## kesterite-type Cu₂ZnSnS₄, structure relaxed at the r²SCAN level
r²SCAN0 results
calculated minimum vertical gap between the valence and conduction bands: 2.18 eV

## AlB2-type VB₂
HSEsol results
total magnetic moment per atom: 0.00 μB/atom

## rhombohedral SbI₃ (space group No. 148)
vdW-DF2 results
E_form: -0.35 eV per atom
measured: formation enthalpy = -24 kcal/mol (298 K)

## rhombohedral B₄C (space group No. 166), structure relaxed at the r²SCAN level
evGW0 results
calculated VBM–CBM gap: 2.79 eV
measured: band gap = 2.0 eV (icosahedral)

## NaAsS₂ (space group No. 14)
HSE06+D3 results
mean atomic volume: 21.3 Å³ per atom
measured: volume = 23.13 Å³/atom (diffraction)

## orthorhombic MoO₃, structure relaxed with r2SCAN+rVV10
r²SCAN0 results
calculated VBM–CBM gap: 4.28 eV
measured: band gap = 2.9 eV (crystalline)

## bixbyite In₂O₃ (space group No. 206)
revTPSS results
elastic constant C33: 232 GPa
elastic constant C44: 58.6 GPa
elastic constant C66: 58.6 GPa

## foordite (SnNb₂O₆), structure relaxed at the r²SCAN level
r²SCAN0 results
calculated VBM–CBM gap: 3.37 eV
measured: optical gap = 2.33 eV (roughly, with about 2.45 eV in most powders from a flux, at an unstated temperature, by diffuse reflectance)

## indium sulfide In₆S₇ (space group No. 11)
MS2 results
a-axis lattice constant: 9.132 Å
cell length b: 3.896 Å
c lattice constant: 17.287 Å
crystallographic angle β: 101.91 °
measured: a = 9.09, b = 3.887 Å (crystal structure determination, on the paper's own axes)

## AlB2-type CrB₂
LAK results
G_iso: 214 GPa
isotropic Young's modulus: 496 GPa
Poisson coefficient ν in the isotropic approximation: 0.158
elastic constant C11: 646 GPa
elastic constant C12: 109 GPa
elastic constant C13: 80.2 GPa
measured: shear modulus = 175 GPa (single crystal, 300 K, rectangular parallelepiped resonance), Young's modulus = 540 GPa, Poisson's ratio = 0.206 (single crystal, 300 K, rectangular parallelepiped resonance), C11 = 583.7 GPa (single crystal, 300 K, rectangular parallelepiped resonance), C12 = 117.3 GPa (single crystal, 300 K, rectangular parallelepiped resonance), C13 = 119.7 GPa (single crystal, 300 K, rectangular parallelepiped resonance)

## Cr₂AlC MAX phase
revPBE results
Cr spin moment: 0.70 μB
C spin moment: 0.03 μB

## AlB2-type ScB₂ (space group No. 191)
RPBE results
elastic constant C33: 359 GPa
elastic constant C44: 174 GPa
elastic constant C66: 216 GPa